formula	space group	lab value	functional	remark	result
cubic Hf₆WSi	Pm3̄, No. 200	-	MS-PBEl	-	ΔE_f -0.01 eV/atom
ZrVCu2Pb4	P4mm	-	HSE12s	-	calculated bandgap energy 0.00 eV
tetragonal Sr₂NaAuO₄	P4/mmm, No. 123	-	SevenNet-l3i5 (machine-learned potential)	without LO-TO splitting	top zone-centre optical mode 595 1/cm
tetragonal Ca₂SbH	P4/nmm, No. 129	-	r²SCAN	-	directionally averaged hole effective mass (harmonic mean) 0.465 m_e; Voigt–Reuss–Hill shear modulus 33.62 GPa; Hill-averaged Young's modulus 80.75 GPa; elastic stiffness c11 84.17 GPa; elastic stiffness c12 26.88 GPa
In2BiS	R-3m	-	GGA-PBEsol	-	B_0 55 GPa
tetragonal WGe	P4/nmm, No. 129	-	MACE-MPA-0 (machine-learned potential)	-	ΔE_f 0.08 eV/atom
ZrSnO4	I41md	-	r²SCAN	-	volume 12.6 Å^3/atom
cubic MnAg₃	Pm3̄m, No. 221	-	WC	not the ground state	ΔE_f 0.25 eV/atom
tetragonal RuPtNi₃Al₅	P4mm, No. 99	-	PET-OMat-S (machine-learned potential)	-	ΔE_f -0.73 eV/atom
monoclinic C₄H₄O₂	P2₁, No. 4	a = 7.887, b = 7.121, c = 3.937 Å (single crystal, single-crystal X-ray diffraction, on the paper's own axes)	HSE06+D3	-	unit-cell parameter a 3.858 Å; length of lattice vector b 7.066 Å; c-axis length 7.634 Å; theoretical density 1.368 g/cm³; average nearest-neighbor distance 1.124 Å; β (conventional cell) 101.3 degrees
Cr3Ti4	I4/mmm	-	GGA-PBEsol	-	volume 14.0 Å^3/atom
SrCuF4	I41/a	-	HSE	-	calculated bandgap energy 5.22 eV
Ag2InGa4	C2/m	-	PET-MAD-S 1.6 (machine-learned potential)	-	Voigt–Reuss–Hill shear modulus 5.96 GPa; Hill-averaged Young's modulus 17.30 GPa; ν_VRH 0.453; polycrystalline P-wave velocity 3.031 km/s; aggregate shear-wave velocity V_S 0.893 km/s; Debye temperature from elastic constants 112.9 K
SrPdF6	R-3m	-	PET-MAD-S 1.6 (machine-learned potential)	-	volume 13.1 Å^3/atom
monoclinic WRe₃P₆Sb₂	Cm, No. 8	-	GGA-PBEsol	-	calculated bandgap energy 0.00 eV
trigonal In₃BN₂P₂	P3m1, No. 156	-	TM	-	density of states N(E) averaged over approximately E_F ± 0.2 eV 0.107 states/eV per atom